Simulation summary

We ran PBEsol on ordered SrHf0.5Zr0.5O3 (space group P4/mmm, tetragonal) (external pressure of 8 GPa) and found that its volume is 13.3 Å³/atom. We ran r2SCAN on LuAlHfO5 (space group Amm2, orthorhombic) (external pressure of 6 GPa) and found that its longest distance from O to its first shell of neighbours is 2.317 Å and its change in volume is -3.302 %. We ran PBE on ferberite (FeWO4) (+1.5% shear deformation between [100] and [010]) and found that its density of states within about 0.4 eV of the Fermi level is 0.452 states/eV per atom, its spin polarisation near the Fermi level is -99.80 % and its largest spin moment on one atom is 3.555 μB. As measured, unstrained FeWO4 (P2/c) has an ordered moment of 4.75 μB (for Fe, 30 K, neutron powder diffraction). When ordered Hf0.5Ti1.5N (space group Amm2, orthorhombic) (under uniaxial strain of +0.5% in the [010] direction) is calculated with PBEsol, the volume is 12.8 Å³/atom. We ran PBEsol on cuprite Cu2O (+4.5% [110] uniaxial strain, lateral dimensions fixed) and found that its energy relative to the unstrained cell is 8.123 meV/atom and its uniaxial stress, positive in tension is 5.823 GPa. We ran PBEsol on ordered LiTa0.5Nb0.5PI (space group P-6m2, hexagonal) and found that its density of states within about 0.4 eV of the Fermi level is 0.612 states/eV per atom. When HgTe (space group P3221) is calculated with LDA (remark: doubtful), the electron effective mass is 0.96 m_e. In the lab, HgTe (phase not stated) shows an electron mass of 0.03 m_e (bulk, approximate value). When Mn3Sn (space group I4/mmm, tetragonal) ((001) biaxial strain, ε_∥ = +3.6%, ε_⊥ = 0) is calculated with PBE, the density of states within about 0.2 eV of the Fermi level is 0.603 states/eV per atom, the mean Fermi velocity is 2.626 10⁵ m/s, the spin polarisation near the Fermi level is -68.73 % and the largest spin moment on one atom is 3.355 μB. As measured, unstrained Mn3Sn (P63/mmc) has an ordered moment of 2.54 μB (single crystal, for Mn, single-crystal neutron diffraction at 300 K). We ran MS2 on V2Se5 (space group I4/mmm, tetragonal) and found that its density of states within about 0.2 eV of the Fermi level is 0.708 states/eV per atom. We ran rev-vdW-DF2 on ordered W0.25Mo0.75S2 (space group Pmm2, orthorhombic) (remark: doubtful) and found that its electron effective mass is 0.72 m_e. When SrTl (space group Pm-3m, cubic) (biaxially strained by +2.4% in the (001) plane) is calculated with PBEsol, the density is 7.221 g/cm³, the mean distance to the nearest neighbour is 3.521 Å, the shortest distance from Tl to its first shell of neighbours is 3.521 Å, the longest distance from Tl to its first shell of neighbours is 3.521 Å and the strain normal to the (001) plane is -1.720 %. We ran PET-MAD-S 1.6 (machine-learned potential) on W3NbSe2Te6 (space group Pm, monoclinic) (remark: doubtful: it includes the strain energy of another functional's geometry) and found that its formation energy is -0.30 eV/atom. We ran GW (G0W0 from PBE) on half-Heusler VRuSb and found that its computed band gap is 0.57 eV. We ran PBEsol on Ba2SrZr3O9 (space group P4/mmm, tetragonal) and found that its electron effective mass is 0.49 m_e. We ran PBE on SnSiC2 (space group P-4m2) and found that its density is 5.382 g/cm³, its mean distance to the nearest neighbour is 1.996 Å, its lattice constant a is 3.327 Å, its lattice constant c is 4.762 Å and its mean distance from the Sn site to its 4 nearest neighbours is 2.163 Å. When PtBi2 (space group P31m) (-1.5% biaxial strain in the (0001) plane) is calculated with PBE, the density of states within about 0.2 eV of the Fermi level is 0.347 states/eV per atom. We ran PET-OMat-S (machine-learned potential) on an isolated sheet of GaS (uniaxial strain ε_yy = +1.6%, y in-plane and ⊥ shortest lattice vector) (remark: without LO-TO splitting) and found that its highest zone-center phonon is 342 cm-1. We ran PBEsol on ordered GaP0.5As0.5 (space group Pmn21, orthorhombic) and found that its longitudinal speed of sound in a polycrystal is 5.436 km/s, its transverse speed of sound in a polycrystal is 3.174 km/s and its elastic Debye temperature is 377.9 K. We ran LDA on KSbO3 (space group R-3) and found that its shear modulus (Hill average) is 36.41 GPa, its Young's modulus (Hill average) is 94.73 GPa, its elastic constant C11 is 176.8 GPa, its elastic constant C12 is 85.71 GPa and its elastic constant C13 is 34.69 GPa. When a sheet of CrOF is calculated with r2SCAN, the electron effective mass is 0.99 m_e. When NiAg (space group P-6m2, hexagonal) is calculated with WC (remark: doubtful), the density of states within about 0.2 eV of the Fermi level is 1.081 states/eV per atom and the spin polarisation near the Fermi level is -53.46 %. We ran PBE on Tm7Co4InGe12 (space group P4/m, tetragonal) and found that its lattice constant a is 10.30 Å and its lattice constant c is 4.168 Å. When SnSiO4 (space group P-6m2) (on the lattice of GeSiO4) is calculated with HSE06@PBE, the computed smallest direct gap is 6.059 eV. We ran PW91 on NiPtAg2Au4 (space group P4/mmm, tetragonal) and found that its density of states within about 0.4 eV of the Fermi level is 0.493 states/eV per atom. We ran PBE on Ba2In2O5 (space group Ima2, orthorhombic) and found that its volume is 17.9 Å³/atom. In the lab, Ba2In2O5 (Ima2) shows a volume of 16.97 Å³/atom (diffraction). We ran HSE06@PBE on ordered AlTe0.25Se0.5S0.25 (space group P3, trigonal) (biaxially strained by +1% in the (0001) plane) and found that its computed band gap is 1.72 eV. When H4MnO2BrCl (space group Cm, monoclinic) (under uniaxial strain of +0.5% in the [010] direction) is calculated with PBE, the computed band gap is 1.96 eV. When ScSnSe2I (space group I-4m2) is calculated with r2SCAN, the volume is 33.5 Å³/atom. We ran optB88-vdW on PbSi2C2Sn (space group Imm2, orthorhombic) (remark: doubtful: it includes the strain energy of another functional's geometry) and found that its formation energy is 0.23 eV/atom. We ran PET-MAD-S 1.6 (machine-learned potential) on an isolated sheet of ordered BiBrCl0.5I1.5 and found that its formation energy is -0.85 eV/atom. We ran revPBE on SnSi2CGe2 (space group Cm, monoclinic) (biaxially strained by +2.4% in the (001) plane) (remark: doubtful) and found that its density of states within about 0.2 eV of the Fermi level is 0.123 states/eV per atom. When GeSi2N4 (space group Pm) (+1.5% biaxial strain in the (001) plane) is calculated with PBEsol, the longest distance from Ge to its first shell of neighbours is 1.846 Å and the strain normal to the (001) plane is -1.187 %.